Calculations on monoclinic SrYAgSe3(010) (space group No. 11) (t_film = 8.2 Å) with PBEsol yield a mean nearest-neighbor separation of 2.684 Å, a film thickness measured between the outermost atomic centers of 7.929 Å and a closest atom–atom distance of 2.506 Å.
Calculations on scheelite-type BaMoO4 (space group I41/a) with HSE06 yield a calculated maximum bandgap in the neighbourhood of the Fermi energy of 5.710 eV and a calculated highest occupied to lowest unoccupied eigenvalue gap of 5.710 eV. Experiment gives it an optical gap of 4.43 eV (at an unstated temperature, by optical absorption, on a single crystal).
Calculations on a freestanding sheet of orthorhombic WMoS4 (space group No. 35) (4-layer) with HSEsol yield a calculated band gap Eg of 1.57 eV. In the lab, WMoS4 (alloy, P63/mmc) shows an optical gap of 1.87 eV (1 layer, reflectance contrast at room temperature).
With HISS, we obtain for La2Fe3 (space group P-3m1) a magnetic moment of 1.08 μ_B/atom.
With SG4, we obtain for a neutral ruthenium-on-aluminum antisite defect (Ru(Al)) in cubic WRu2Al (space group No. 225) (simulation box of 32 atoms) a DOS near EF (about ±0.4 eV) of 0.805 states/eV per atom.
With PBEsol, we obtain for Ca5Bi2O2 (space group P4/mmm) a ΘD (elastic) of 298.9 K.
Calculations on a neutral germanium-on-palladium antisite defect (Ge(Pd)) in orthorhombic Sc3Mn2PdGe3 (space group No. 38) (36-atom host supercell, chemical potentials taken from the elemental phases) with PET-OMat-S (machine-learned potential) (remark: not the ground state) yield a formation energy E_f of 1.28 eV.
Calculations on rhombohedral hafnium(IV) nitride(11-20) (space group No. 166) (t_film = 6.8 Å) with HSE12 yield a calculated minimum direct band gap of 2.520 eV. Experimentally, bulk Hf3N4 (I-43d) has a band gap of 1.8 eV (at an unstated temperature, by x-ray absorption and emission).
Calculations on orthorhombic InGaN2(100) (space group No. 26) (t_film = 8.3 Å) with r2SCAN+SOC (remark: doubtful: it includes the strain energy of another functional's geometry) yield an E_surf of 1.64 J/m2.
With r²SCAN, we obtain for orthorhombic Ba2Au3AgGa4 (space group No. 21) a DOS near EF (about ±0.4 eV) of 0.512 states/eV per atom.
Calculations on monoclinic SrRhBi(010) (space group No. 11) (t_film = 9.0 Å) with SG4 (remark: doubtful: it includes the strain energy of another functional's geometry) yield an E_surf of 0.90 J/m2.
With vdW-DF-C09, we obtain for tetragonal TaNiAl2(110) (space group No. 123) (t_film = 10.0 Å) a vacuum work function of 4.25 eV.
Calculations on the (100) surface of InGa3AlP5 (space group Imm2) (3.9 Å film) with HSE06 yield a calculated minimum direct band gap of 2.457 eV.
Calculations on tetragonal YRh2Sn (space group No. 139) with r²SCAN yield a DOS near EF (about ±0.4 eV) of 0.431 states/eV per atom.
Calculations on tetragonal MgSc3Ni2(101) (space group No. 123) (t_film = 9.1 Å) with SevenNet-l3i5 (machine-learned potential) yield an E_surf of 1.15 J/m2.
With PET-OMat-S (machine-learned potential), we obtain for orthorhombic silver aluminium telluride (space group No. 31) a cell volume per atom of 31.9 Å³ per atom. In the lab, AgAlTe2 (I-42d) shows a volume of 29.31 Å³/atom (diffraction).
Calculations on Te substituting for I in Ba2AgO6I (space group R-3) (1 in 4) with DSH (remark: doubtful) yield a M_tot per cell of 0.250 μ_B and a highest spin magnetic moment among all atomic sites of 0.042 μ_B.
Calculations on a film with its surfaces parallel to the (110) planes of Mg2YAg (thickness t ≈ 7 Å) with HSE06 yield a DOS near EF (about ±0.2 eV) of 0.632 states/eV per atom.
Calculations on monoclinic PtPd8As2(110) (space group No. 12) (t_film = 7.7 Å) with LDA yield a DOS near EF (about ±0.2 eV) of 0.654 states/eV per atom.
Calculations on orthorhombic TiCoP(001) (space group No. 62) (t_film = 10.2 Å) with HSE06 yield a vacuum work function of 3.56 eV.
With HSEsol, we obtain for monoclinic Sr4Ni4Sn2Si5Ge (space group No. 8) a DOS near EF (about ±0.4 eV) of 0.339 states/eV per atom.
With HSE12s, we obtain for the neutral bromine vacancy (V(Br)) in hexagonal lanthanum(III) bromide (simulation box of 24 atoms) a calculated maximum bandgap in the neighbourhood of the Fermi energy of 3.717 eV, a calculated highest occupied to lowest unoccupied eigenvalue gap of 0.805 eV, a M_tot per cell of 1 μ_B and a highest spin magnetic moment among all atomic sites of 0.152 μ_B. Experiment gives undoped LaBr3 (P63/m) a band gap of 5.9 eV.
Calculations on triclinic SrMg5TeSe5 (space group No. 1) with GW (G0W0@HSE06) yield a calculated band gap Eg of 3.10 eV.
With HSE06, we obtain for the (110) surface of Co3GaAl2 (space group P4/mmm) (8.0 Å film) a vacuum work function of 4.75 eV.